Simulation summary

According to r²SCAN, GaSn3Zr5 (space group P6_3/mcm) has a volume of 21 Å^3/atom. In the lab, it shows a volume of 21.21 Å³/atom (diffraction).

At the r2SCAN+rVV10 level, Ca(SH)Br (space group P63mc) shows a volume of 24 Å^3/atom.

According to HSE06+D3, MgSb4Te7 (space group P-3m1) has a volume of 30 Å^3/atom.

At the r²SCAN level, CaCdSn (space group P-62m) shows a volume of 26 Å^3/atom.

According to r²SCAN, T1-pentamolybdenum trisilicide has a volume of 14 Å^3/atom. Experimentally, Mo5Si3 (I4/mcm) has a volume of 14.17 Å³/atom (diffraction).

At the r2SCAN+rVV10 level, SnAsSe3 (space group R3m) shows a volume of 24 Å^3/atom.

At the r²SCAN level, Cu6ZnAl3 (space group P21/m) shows a volume of 12 Å^3/atom.

According to HSE, BeZnGe2Sb4 (space group I-42m) has a volume of 27 Å^3/atom.

At the r2SCAN+rVV10 level, Ba2IrZn (space group R3m) shows a volume of 36 Å^3/atom.

According to r2SCAN+U, Ni4O9V2 (space group P-3c1) has a volume of 10 Å^3/atom.

According to HSEsol, Cu2GeSe4Sr (space group Ama2) has a volume of 23 Å^3/atom.

According to r²SCAN, Cs2In7Sb (space group P-4m2) has a volume of 33 Å^3/atom.

At the HSE06+D3 level, beta-indium monoselenide shows a volume of 28 Å^3/atom.

According to r²SCAN, CdCu2GeSe3Te (space group Cm) has a volume of 24 Å^3/atom.

At the r²SCAN level, wurtzite GaSb (space group P63mc) shows a volume of 29 Å^3/atom.

At the r²SCAN level, AlDy4S2 (space group Cmcm) shows a volume of 24 Å^3/atom.

According to r2SCAN+U, MgNi4O8 (space group R-3m) has a volume of 10 Å^3/atom.

According to r²SCAN, HfLa3Pd12 (space group P4/mmm) has a volume of 18 Å^3/atom.

At the r2SCAN+U level, Cu5Mn7O16 (space group C2/m) shows a volume of 10 Å^3/atom.

At the HSE level, Na2Ca3I8 (space group R-3m) shows a volume of 43 Å^3/atom.

At the PBE0 level, Hf2O7Sr3 (space group Ccce) shows a volume of 15 Å^3/atom.

According to HSE06+D3, HgSe2Te (space group P2_1) has a volume of 27 Å^3/atom.

According to r2SCAN+rVV10, Ni6SbSn2 (space group I4mm) has a volume of 15 Å^3/atom.

According to r²SCAN, NdBiO2Br2 (space group P4mm) has a volume of 22 Å^3/atom.

According to r²SCAN, ThAl4Si2 (space group Cmmm) has a volume of 18 Å^3/atom.

At the r²SCAN level, Ba3V2O8 (space group R-3m) shows a volume of 16 Å^3/atom. As measured, Ba3V2O8 (R-3m) has a volume of 15.79 Å³/atom (diffraction).

According to HSE, AgAs2Ga3Se2 (space group P-4m2) has a volume of 24 Å^3/atom.

According to HSE06+D3, AlAsSeZn (space group R3m) has a volume of 22 Å^3/atom.

According to r2SCAN+rVV10, Br6GdKNa2 (space group R3) has a volume of 32 Å^3/atom.

At the r²SCAN level, Ge3Mg2O8 (space group P4_332) (NSP calculation) shows a volume of 11 Å^3/atom.

According to r2SCAN+rVV10, Hf2NZn (space group P6_3/mmc) has a volume of 15 Å^3/atom.

According to r²SCAN, NbGe2 (space group P6222) has a volume of 16 Å^3/atom.